Simulation summary

According to r2SCAN0, GaAuTe2 (No. 122) (ε = +3.6% along [110], all other strain components zero) has a strain energy Es of 10.84 meV atom⁻¹ and a uniaxial stress (+ tensile, − compressive) of 3.122 GPa.

At the mBEEF level, ZrSi3CGe3 (No. 38) (remark: doubtful: the cell isn't fully relaxed) shows a N(E) within ~0.2 eV of EF of 0.351 states/eV per atom.

At the DFT-PBEsol level, In4CuAu (No. 97) (remark: without LO-TO splitting) shows a highest Γ-point phonon frequency of 190 cm-1.

At the DFT-PBEsol level, CuSbSiTe4 (No. 82) shows a volume of 31.3 A^3/atom.

At the DFT (r2SCAN) level, Al3AsSb2 (No. 119) shows a ΔHf of -0.35 eV per atom.

At the hybrid DFT (HSE06) level, BiAlF6 (R-3) (at 12 GPa) shows an a of 4.807 angstrom, a c-axis length of 13.73 angstrom, a calculated density of 6.346 g/cc, a ⟨dNN⟩ of 1.833 angstrom, a shortest center-to-vertex distance in the Bi coordination polyhedron of 2.245 angstrom and a distance from Bi to its farthest first-shell neighbor of 2.245 angstrom.

At the DFT (r2SCAN) level, CuAu-ordered GaCuSe2 shows a volume of 21.8 A^3/atom. As measured, GaCuSe2 (I-42d) has a volume of 21.76 Å³/atom (293 K, diffraction).

According to DFT-PBEsol, Sn3SeS (No. 63) (remark: without LO-TO splitting) has a highest Γ-point phonon frequency of 200 cm-1.

At the DFT-PBEsol level, AlGaIn2P4 (No. 8) (under biaxial strain of -3.6% in the (100) plane, other dimensions fixed) (remark: without LO-TO splitting) shows a highest Γ-point phonon frequency of 455 cm-1.

According to DFT (r2SCAN), Hg3CdRh2 (No. 65) (uniaxial strain ε = +3% along [010]) (remark: without LO-TO splitting) has a highest Γ-point phonon frequency of 159 cm-1.

According to MACE-MPA-0 (machine-learned potential), RhAuO2 (No. 194) has a wavenumber of the lowest-lying optical phonon at the Brillouin zone centre (negative if imaginary) of 52.54 cm-1.

At the hybrid DFT (HSE06) level, MnCuCaGe2 (No. 119) (remark: without LO-TO splitting) shows a highest Γ-point phonon frequency of 240 cm-1.

At the PET-OMat-S+D3(BJ) (machine-learned potential) level, AuSr2LiO4 (No. 123) shows a G_VRH of 47.62 GPa, a modulus of elasticity (Hill average) of 122.1 GPa, an elastic stiffness constant C11 of 234.3 GPa, an elastic stiffness constant C12 of 59.96 GPa, an elastic stiffness constant C13 of 29.14 GPa and an elastic stiffness constant C33 of 158.4 GPa.

According to DFT (LDA), SnHf2SiO8 (Cmmm) has a volume of 10.8 A^3/atom.

At the rMS-RPBEl level, Ba2P (I4/mmm) shows a ΔHf of -0.78 eV per atom.

At the hybrid DFT (HSE06) level, Rb2AgRhH6 (P-3m1) shows a calculated lowest direct bandgap of 3.388 eV.

At the DFT (r2SCAN) level, MgSr4Se5 (No. 166) shows a wavenumber of the lowest-lying optical phonon at the Brillouin zone centre (negative if imaginary) of 47.62 cm-1, an average lattice thermal conductivity at 300 K of 2.412 W m⁻¹ K⁻¹, an in-plane (⊥ c) lattice thermal conductivity at 300 K of 2.155 W m⁻¹ K⁻¹, a c-axis phonon thermal conductivity κph at T = 300 K of 2.925 W m⁻¹ K⁻¹ and an average κL at 300 K (isotopically pure) of 2.444 W m⁻¹ K⁻¹.

At the DFT-PBEsol level, MgLu2GeO6 (R-3) shows a Debye characteristic temperature from elastic data of 444.4 K.

At the DFT (LDA) level, Hf2SiAs3 (No. 115) (remark: doubtful: it includes the strain energy of another functional's geometry) shows a ΔHf of -0.81 eV per atom.

According to hybrid DFT (HSE06), IrPtGe (P-62m) has a volume of 15.0 A^3/atom.

At the DFT (r2SCAN) level, GaNiFeNb (No. 119) shows a magnetization M of 0.50 μ_B/atom.

According to DFT (r2SCAN), SnNi2Cu (No. 123) (remark: doubtful: the cell and its end members may not have kept one structure) has a mixing enthalpy with respect to Pm-3m Ni3Sn and Pm-3m Cu3Sn of -11.07 meV atom⁻¹.

According to revTPSS, NiCo3 (No. 221) (at 6 gigapascals) has a volume of 10.2 A^3/atom.

At the hybrid DFT (HSE06) level, GaInAsSb (No. 160) shows a volume of 28.8 A^3/atom.

According to PBEsol on HSE06 bands with spin–orbit coupling, AlGa2ScN4 (No. 115) has a spherically averaged electron mobility μn (300 K) of 732.2 cm²/Vs, a basal-plane electron mobility at 300 K of 810.2 cm²/Vs, an electron mobility μe in the c direction at 300 K of 576.2 cm²/Vs, a mean mobility of electrons parallel to the strained plane at T = 300 K of 693.2 cm²/Vs, an electron mobility perpendicular to the strained plane at 300 K of 810.2 cm²/Vs and a hole mobility μh at 300 K (averaged over directions) of 82.83 cm²/Vs.

According to r2SCAN+D3(BJ), WVNbTi (No. 216) (at 1.5 gigapascals) has a volume of 15.5 A^3/atom.

According to hybrid DFT (HSE06), Cu2GeTe3 (Imm2) (+2% biaxial strain in the (010) plane, other dimensions held) has a N(E) within ~0.2 eV of EF of 0.077 states/eV per atom, a strain energy Es of 8.011 meV atom⁻¹ and an avg. in-plane stress (+ = tension) of 2.248 GPa.

According to vdW-DF3-opt2, AlGa3AsSb3 (No. 25) has a volume of 27.6 A^3/atom.

At the BEEF-vdW level, Pt2SSe2Te (P3m1) shows a bulk modulus K of 24 GPa.

According to DFT-PBEsol, Al2InScN4 (No. 12) has a CBM effective mass of 0.57 m_e.

According to DFT-PBEsol, ZnPtTi (No. 164) has a wavenumber of the lowest-lying optical phonon at the Brillouin zone centre (negative if imaginary) of 57.11 cm-1.

According to hybrid DFT (HSE06), ZnRb2Cl4 (No. 139) (cell parameters taken from Rb2CdCl4) has a calculated VBM–CBM gap of 4.78 eV.